Calculated properties

tetragonal KLaCd₂O₄ (space group P4/mmm) | GGA-PBEsol | DOS within ~0.2 eV of E_F: 0.097 states/eV per atom
trigonal CoIr₂ (space group P3̄m1), +3% biaxial strain parallel to (0001) | GGA-PBEsol | cell length a: 2.743 Å | lattice constant c: 6.260 Å | volumetric mass density: 18.05 g/cc | mean NN distance: 2.566 Å | d_min(Co–first shell): 2.566 Å | longest Co bond length in the first coordination shell: 2.743 Å
WVS₂Te₂, two-dimensional (2D) nanosheet, isotropic in-plane strain of +3% | GGA-PBE | largest atomic spin magnetic moment: 0.000 μ_B | strain energy: 19.53 meV atom⁻¹ | mean in-plane stress (σ_xx + σ_yy)/2 (negative in compression): 3.143 N/m
Pb2ZrSnO6 (space group Amm2) | TPSS (remark: doubtful: it includes the strain energy of another functional's geometry) | energy relative to the Pmm2 ordering: -8.787 meV atom⁻¹
W6Ir5Pt (space group Pmm2), at 2.5 GPa | revTPSS | DOS within ~0.4 eV of E_F: 0.565 states/eV per atom
monoclinic PtSn₂Nb₂S₁₀ (space group Cm), sheared by +1.5% between the [001] and [010] axes | PET-OMAD-S+D3(BJ) (machine-learned potential) | strain energy: 0.536 meV atom⁻¹ | τ_shear: 0.591 GPa
marcasite-type RuAs₂ (space group Pnnm), +2.4% biaxial strain parallel to (001) | GGA-PBEsol | cell length a: 5.562 Å | lattice parameter b: 6.319 Å | lattice constant c: 2.932 Å | volumetric mass density: 8.087 g/cc | mean NN distance: 2.490 Å | d_min(As–first shell): 2.490 Å; vs observed: RuAs2 (Pnnm): a = 5.41, b = 6.17 Å (on the paper's own axes); unstrained RuAs2 (loellingite, Pnnm): density 8.364 g/cm³ (298 K)
orthorhombic Sr₃Al₂Sn₂ (space group Immm), +3% biaxial strain parallel to (001) | GGA-PBEsol | DOS within ~0.2 eV of E_F: 0.327 states/eV per atom | strain energy: 13.83 meV atom⁻¹ | average of the two in-plane principal stresses (tension taken as positive): 2.268 GPa
tetragonal Sr₂TiNbO₆ (space group P4/mmm), under uniaxial strain of +2.4% in the [110] direction | r²SCAN | DOS within ~0.2 eV of E_F: 0.203 states/eV per atom | strain energy: 5.404 meV atom⁻¹ | σ (uniaxial, tension positive): 5.938 GPa
rhombohedral PbBi₂ZrO₆ (space group R32), P = 6 GPa | r²SCAN | volume: 15.5 A^3/atom
rhombohedral ZnSnO₃ (space group R32), -3.6% biaxial strain parallel to (0001) | rigid-ion Morse (force field) | strain energy: 30.75 meV atom⁻¹ | average of the two in-plane principal stresses (tension taken as positive): -12.93 GPa
thortveitite-type Mg₂As₂O₇ (space group C2/m), under uniaxial strain of -2% in the [100] direction | WC (remark: doubtful) | orientationally averaged effective hole mass (harmonic average): 1.481 m_0
trigonal CdCu₅O₆ (space group P3m1), P = 8 GPa | LDA | DOS within ~0.4 eV of E_F: 0.922 states/eV per atom | largest atomic spin magnetic moment: 0.000 μ_B
NaLuS2 (space group R-3m), +4.5% uniaxial strain along [1-100], other dimensions held | GGA-PBEsol | lowest zone-center optical phonon frequency (negative if imaginary): 103.6 cm⁻¹
W₂TeSe₃, two-dimensional (2D) nanosheet | GGA-PBEsol (remark: doubtful) | electron affinity: 3.74 eV
monoclinic MnCl₂ (space group C2/m), -2.4% biaxial strain parallel to (001) | HSE | magnetic moment: 0.00 μB per atom
SnS2 (space group Fd-3m) | PBE+D3(BJ) | lowest zone-center optical phonon frequency (negative if imaginary): 57.45 cm⁻¹
Au | r²SCAN | compression modulus: 155 GPa; vs observed: bulk modulus 171 GPa
cubic LaB₆ (space group Pm3̄m) | r²SCAN | cell length a: 4.152 Å | volumetric mass density: 4.727 g/cc | mean NN distance: 1.859 Å | d_min(La–first shell): 3.051 Å | longest La bond length in the first coordination shell: 3.051 Å; vs observed: a = 4.156 Å (cubic hexaboride, 300 K, neutron powder diffraction), density 4.6 g/cm³
tetragonal CsLiAu₂Cl₆ (space group I4̄m2), P = 4.5 GPa | PBEsol+D3(BJ) | volume: 23.6 A^3/atom
monoclinic Ba₂SrTi₃O₉ (space group Cm), -0.5% biaxial strain parallel to (001) | r²SCAN | calculated minimum direct band gap: 2.755 eV
rhombohedral BiAlO₃ (space group R3m), in the BiFeO₃ lattice | GGA-PBE | effective mass of electrons: 0.44 m_0
cubic K₃Sb, P = 4 GPa | PET-OMAD-S (machine-learned potential) (remark: without LO-TO splitting) | highest optical phonon frequency at Γ: 147 cm⁻¹
BiSbSe₃, two-dimensional (2D) nanosheet | GGA-PBEsol | average in-plane Young's modulus of the sheet: 64.40 N/m